How well do first-principles methods describe CsAgZnS2 (Cmme)?

Band gap: calculated: DD-RSH-CAM 3.91 eV; r²SCAN-L 2.45 eV; HSE06 3.26 eV; SCAN 2.57 eV; r²SCAN 2.65 eV; r²SCAN+rVV10 2.64 eV; PBEsol 2.16 eV | lab: 2.12 eV (UV-vis diffuse reflectance)